Simulation summary

Q: What does MS-B86bl give for TiVAlN (P-6m2)?
A: The DOS near E_F (about ±0.2 eV) is 0.640 states/eV per atom.

Task: estimate the DFT-PBEsol result for scrutinyite (PbO2) (uniaxial strain ∥ [100]: +1%, transverse dimensions constant) (remark: without LO-TO splitting).
Answer: ω_max(Γ) 587 cm-1
As measured, unstrained PbO2 (P42/mnm) has a highest zone-centre phonon of 653 cm⁻¹ (Raman).

Q: What does SevenNet-0 (machine-learned potential) give for NbSi5C4Ge2 (P3m1)?
A: The ΔE_f is 0.1 eV/atom.

Task: estimate the RS-DDH result for CdIn2SnO6 (R3) (uniaxial strain ∥ [1-100]: +3%).
Answer: calculated band gap 2.9 eV

Q: What does GW (G₀W₀@PBEsol) give for WC-type MoN ([1-100], [11-20] shear strain component = +2.25%)?
A: The DOS near E_F (about ±0.2 eV) is 0.536 states/eV per atom and the average band velocity magnitude at E_F is 6.480 10⁵ m/s.

Task: estimate the GW (G₀W₀@r²SCAN) result for CdAl2S4 (R-3m) (lattice fixed to that of MgAl2S4).
Answer: calculated band gap 2.7 eV
In experiments on CdAl2S4 (I-4), the optical gap is 3.94 eV (assuming a direct transition, at 85 K, from optical transmittance and reflectance, on a single crystal).

Task: estimate the r²SCAN+D3(BJ) result for Sc2AsPS8 (P1).
Answer: average volume per atom 22 A^3/atom

Task: estimate the DFT-PBEsol result for In2GaAlAs3P (Cm) (-1% biaxial strain in the (001) plane) (remark: without LO-TO splitting).
Answer: ω_max(Γ) 355 cm-1

Q: What does EV93 give for YAgS2 (P-3m1)?
A: The calculated band gap is 1.8 eV.

Q: What does DFT-HSE06 give for W3MoAl2C2 (P3m1) (remark: doubtful: it includes the strain energy of another functional's geometry)?
A: The ΔE_f is 0.0 eV/atom.

Q: What does DFT-r2SCAN give for Tl2Ga2S3Se (R3m)?
A: The average electron effective mass is 0.11 m_e.

Task: estimate the TASK result for Ba2NiPdO6 (P-3m1).
Answer: calculated band gap 1.5 eV

Q: What does DFT-HSE06 give for PMCA Cu2ZnSnS4 (-2.4% isotropic strain within the (001) plane)?
A: The average volume per atom is 20 A^3/atom.
Experiment gives unstrained Cu2ZnSnS4 (I-4) a volume of 20.02 Å³/atom (293 K, diffraction).

Task: estimate the GFN1-xTB (tight binding) result for Ga5P4Sb (R3m).
Answer: average volume per atom 24 A^3/atom

Q: What does vdW-DF3-opt1 give for Y2H2SeS3 (Pm) (uniaxial strain ∥ [010]: -1.5%)?
A: The strain-induced change in total energy is 1.198 meV atom⁻¹ and the applied uniaxial stress (σ > 0 for tension) is -1.157 GPa.

Task: estimate the DFT-r2SCAN result for Cd2SnGeAs4 (I-42m).
Answer: average volume per atom 27 A^3/atom

Task: estimate the DFT (LDA) result for B2 TiCo (Pm-3m) (+3% isotropic strain within the (110) plane).
Answer: net magnetization 0.0 μ_B/atom

Q: What does HISS give for Ti2NiH2 (I4/mmm) (remark: doubtful: it relaxed to a cell whose proportions differ from the given one's by over 8%)?
A: The calculated band gap is 0.0 eV.

Q: What does DFT (LDA) give for In2Al3As3Sb2 (R3m)?
A: The calculated band gap is 0.0 eV.

Q: What does PET-OMat-S (machine-learned potential) give for AgCd2GaS4 (I-42m)?
A: The lowest optical phonon frequency at Γ (imaginary shown as negative) is 40.48 cm-1, the direction-averaged lattice contribution to the thermal conductivity at 300 K is 2.450 W m-1 K-1, the phonon thermal conductivity κ_ph in the plane normal to c at 300 K is 2.512 W m-1 K-1, the c-axis lattice thermal conductivity at 300 K is 2.327 W m-1 K-1 and the average lattice thermal conductivity of the isotopically pure crystal at 300 K is 2.470 W m-1 K-1.

Q: What does HLE17 give for VRuTaO6 (P42nm)?
A: The net magnetization is 0.1 μ_B/atom.

Q: What does DFT-PBEsol give for ScAgGaSn (Pmmm)?
A: The isotropic Poisson ratio (VRH) is 0.299, the polycrystalline longitudinal sound velocity is 4.335 km s⁻¹, the transverse elastic wave velocity in the polycrystal is 2.320 km s⁻¹ and the Debye characteristic temperature from elastic data is 289.6 K.

Q: What does DD-RSH-CAM give for YAlN2 (P3m1) (+1.5% uniaxial strain along [1-100])?
A: The calculated band gap is 3.1 eV.

Task: estimate the DFT-HSE06 result for CaMgCd2O4 (Cmmm) (remark: doubtful).
Answer: reciprocal of the direction-averaged inverse hole effective mass 0.686 m_e

Q: What does r²SCAN+D3(BJ) give for ScGaZnO4 (R3m)?
A: The relative permittivity ε_r (electronic contribution, averaged over directions) is 4.041, the long-wavelength index of refraction (isotropic average) is 2.010 and the optical birefringence (extraordinary minus ordinary) is -0.030.

Task: estimate the DFT-r2SCAN result for Cd3HgS2Te2 (P3m1).
Answer: unit-cell parameter a 4.397 Å, c 14.43 Å, theoretical density 5.892 g/cm^3 and ⟨d_NN⟩ 2.629 Å

Q: What does DFT-PBEsol give for CuAu-type InGaP2 (uniaxial strain ∥ [001]: +0.5%)?
A: The calculated smallest direct gap is 0.878 eV.
In the lab, unstrained InGaP2 (alloy, F-43m) shows a band gap of 1.9 eV (295 K).

Q: What does PET-OMAD-S (machine-learned potential) give for Cd2I3Cl3 (C2) (+1% isotropic strain within the (001) plane)?
A: The average volume per atom is 42 A^3/atom.

Q: What does r²SCAN+D3(BJ) give for β-GaS (uniaxial strain ∥ [0001]: +0.75%)?
A: The calculated smallest direct gap is 2.280 eV.
As measured, unstrained GaS (hexagonal, P63/mmc) has a smallest direct gap of 3.05 eV.

Task: estimate the DFT-r2SCAN result for Cu2Al2SeTe3 (C2).
Answer: ΔE_f -0.5 eV/atom

Task: estimate the DFT-r2SCAN result for BeTe (P42/mnm).
Answer: calculated band gap 2.3 eV
In experiments on BeTe (F-43m), the band gap is 2.8 eV (indirect).

Task: estimate the DFT-r2SCAN result for Hf2CuPdAl2 (C2/m).
Answer: theoretical density 9.894 g/cm^3, ⟨d_NN⟩ 2.716 Å, unit-cell parameter a 8.859 Å, unit-cell parameter b 5.229 Å, c 5.158 Å and β angle of the conventional unit cell 125.3 °